When Ag5Cl2PS4 (Amm2) is measured, the volume is 21.53 Å³/atom (diffraction). PET-OMAD-S (machine-learned potential) predicts that Ag5Cl2PS4 [Amm2] has a volume of 21 Å³/atom.

MACE-MPA-0 (machine-learned potential) predicts that Ba2O6PaSm [Fm-3m] has a volume of 18 Å³/atom.

DFT-PBE gives Hg2AsF [R3m] (at 3 GPa) a volume of 21 Å³/atom.

rev-vdW-DF2 gives GeMgN2 [P-6m2] a volume of 15 Å³/atom.